DFT results

We ran r2SCAN on scandium yttrium nitride (Sc$_4$YN$_5$) (space group No. 166) and found that its volume is 12.1 Å³ per atom.
We ran PBE+U on cubic BaTiO3 (space group Pm-3m) (started as Pmmm) and found that its volume is 13.2 Å³ per atom. Measurements on it find a volume of 12.86 Å³/atom (diffraction).